{"compound": "Ga2TeSe", "space_group": "P-3m1", "method": "GW (G₀W₀@r²SCAN)", "calculated smallest direct gap [eV]": 1.591, "expt.": "GaTe0.5Se0.5 (alloy, monoclinic, C2/m): band gap 1.8 eV (nanostructure, photoluminescence)"}
{"compound": "LaYScAlO₆", "space_group": "R3", "system": "(0001) plane strained biaxially by +0.8%", "method": "DFT (PBEsol)", "out-of-plane strain ε_⊥ for the (0001) orientation [%]": -0.544}
{"compound": "Ag₂In₂STe₃", "space_group": "C2", "system": "under 6 GPa pressure", "method": "r2SCAN meta-GGA", "calculated band gap E_g [eV]": 1.11}
{"compound": "Pt2Cu4Al9", "space_group": "P-3m1", "method": "LAK", "D(E) averaged from about 0.4 eV below to about 0.4 eV above E_F [states/eV per atom]": 0.224}